compound  space group  functional  bulk modulus [GPa]  measured
orthorhombic CrPRu  Pnma  r²SCAN  189  -
monoclinic AgMoO₅P  C2/c  r2SCAN+U  115  -
orthorhombic Al₂CaIr  Cmcm  r²SCAN  63  -
tetragonal Au₄CaMn₂  I4/mmm  r²SCAN  99  -
MgZrN2  R-3m  r2SCAN+rVV10  193  -
rhombohedral Ca₃O₄Ti  R-3m  r2SCAN+U  127  -
monoclinic K₂Te₈Ti₅  P2/m  r²SCAN  40  -
Be8SiC5  I-4m2  r²SCAN  208  -
cubic AsCoMnRh  F-43m  r²SCAN  179  -
orthorhombic Al₂Ca₃Co₅Si₅  Pmm2  r²SCAN  115  -
double perovskite LiNd₂O₆Os  -  r²SCAN  123  -
cubic BaCoO₃  Pm-3m  r²SCAN  147  -
orthorhombic Co₂ScTl  Pmma  GGA-PBEsol  101  -
cubic BCLi  F-43m  r²SCAN  216  -
rhombohedral Mo₃N₂  R-3m  r²SCAN  339  -
triclinic F₁₃Fe₇Li₅O₃  P1  r2SCAN+U  73  -
Mn3F8  P21/c  r2SCAN+U  41  -
hexagonal FeSc₆Te₂  P-62m  r²SCAN  71  -
tetragonal CeClF  P4₂/mmc  r2SCAN+U  37  -
rhombohedral Fe₆Ni₃O₁₅Te  R3c  r2SCAN+U  198  -
FeF3  Cmcm  r2SCAN+U  51  FeF3 (R-3c): bulk modulus 12 GPa (powder, high-pressure energy-dispersive X-ray diffraction)
tetragonal Ni₄Pd₄Te  I4/mmm  r²SCAN  160  -
trigonal Mn₃N₄  P-3m1  r2SCAN+rVV10  86  -
orthorhombic H₅In₂O₁₀Tl₃  Pnma  r2SCAN+rVV10  105  -
tetragonal N₅Ti₄  I4/m  r²SCAN  236  -
trigonal Ga₂Pd₃PtSc₂  P3m1  r²SCAN  139  -
Zr3NbWMoB2N4  Amm2  r²SCAN  293  -
tetragonal AlCr₂SnTi₄  I-42d  r²SCAN  107  -
tetragonal Al₂AsP  P-4m2  r²SCAN  83  -
rhombohedral Cr₄KNa₃Te₈  R-3m  r2SCAN+rVV10  43  -
hexagonal B₃Fe₇  P6₃mc  r²SCAN  214  -
Mo3NH2  P-6m2  r²SCAN  313  -